Calculated properties

Within DFT-HSE06, tetragonal PbCdS2 [P4/mmm, tetragonal] is found to have an average volume per atom of 24 Å3/atom.
tetragonal In2ZnGeN4 [I-42m, tetragonal] was studied in DFT (LDA), where its average volume per atom equals 13 Å3/atom.
Within DFT-HSE06, Ca2HfVN4 [P2/m] (remark: doubtful: a missing or small moment may come from starting with too little spin, or none) is found to have an average volume per atom of 12 Å3/atom.
orthorhombic rhodium monoboride [Immm, orthorhombic] was studied in PET-MAD-S 1.6 (machine-learned potential), where its average volume per atom equals 11 Å3/atom.
Within SCAN+rVV10, tetragonal GaTi2LaC [P4/mmm, tetragonal] is found to have an average volume per atom of 19 Å3/atom.
Within rigid-ion Morse (force field), thortveitite (scandium disilicate) ((100) plane strained biaxially by -1.5%) is found to have an average volume per atom of 11 Å3/atom. In the lab, unstrained Sc2Si2O7 (C2/m) shows a volume of 11.47 Å³/atom (diffraction).
Within rVV10, triclinic Mo2W2SeS7 [P1, triclinic] is found to have an average volume per atom of 19 Å3/atom.
trigonal IrLa2 [P-3m1, trigonal] was studied in vdW-DF, where its average volume per atom equals 35 Å3/atom.
cubic SnCa3 [Pm-3m, cubic] was studied in r2SCAN+SOC, where its average volume per atom equals 31 Å3/atom.
trigonal SnHf2S3Se3 [P3m1, trigonal] ((0001) plane strained biaxially by -1.5%) was studied in BEEF-vdW, where its average volume per atom equals 26 Å3/atom.
rhombohedral ScSb3STe5 [R3m, rhombohedral] was studied in r2SCAN+rVV10, where its average volume per atom equals 30 Å3/atom.
Within DFT-HSE06, tetragonal RuCoMo4Nb6 [I4/mmm, tetragonal] is found to have an average volume per atom of 16 Å3/atom.